DFT results

laitakarite (Bi4Se3) [R-3m] (-1.5% uniaxial strain along [1-100]) was studied in MACE-MPA-0+D3(BJ) (machine-learned potential) (remark: without LO-TO splitting), where its highest-frequency Γ mode without LO–TO splitting equals 160 1/cm. Within HSE, Pb3Ta2O8 [R-3m] (on the lattice of Ba3Ta2O8) (remark: without LO-TO splitting) is found to have a highest-frequency Γ mode without LO–TO splitting of 910 1/cm. Sn$_3$Pt$_2$S$_8$Se$_2$ [P3m1] (-1.5% axial strain along [11$\bar{2}$0] at fixed cross-section) was studied in PET-OMat-S+D3(BJ) (machine-learned potential) (remark: without LO-TO splitting), where its highest-frequency Γ mode without LO–TO splitting equals 353 1/cm. TiIrRuSn [I$\bar{4}$m2] was studied in r²SCAN (remark: without LO-TO splitting), where its highest-frequency Γ mode without LO–TO splitting equals 246 1/cm. Within PET-OMAD-S (machine-learned potential), CaZn$_2$Al [R$\bar{3}$m] (remark: without LO-TO splitting) is found to have a highest-frequency Γ mode without LO–TO splitting of 306 1/cm. MgGeO$_3$ [C2/m] was studied in rigid-ion Morse (force field) (remark: without LO-TO splitting), where its highest-frequency Γ mode without LO–TO splitting equals 886 1/cm. In the lab, MgGeO3 (R-3) shows a highest zone-centre phonon of 719 cm⁻¹ (powder, 293 K, Raman spectroscopy). Within HISS, chalcopyrite CdSnP$_2$ [I$\bar{4}$2d] (sheared by +1.5% between the [110] and [001] axes) (remark: without LO-TO splitting) is found to have a highest-frequency Γ mode without LO–TO splitting of 370 1/cm. SrCaAl4O8 [F-43m] was studied in rigid-ion Morse (force field) (remark: without LO-TO splitting), where its highest-frequency Γ mode without LO–TO splitting equals 1003 1/cm.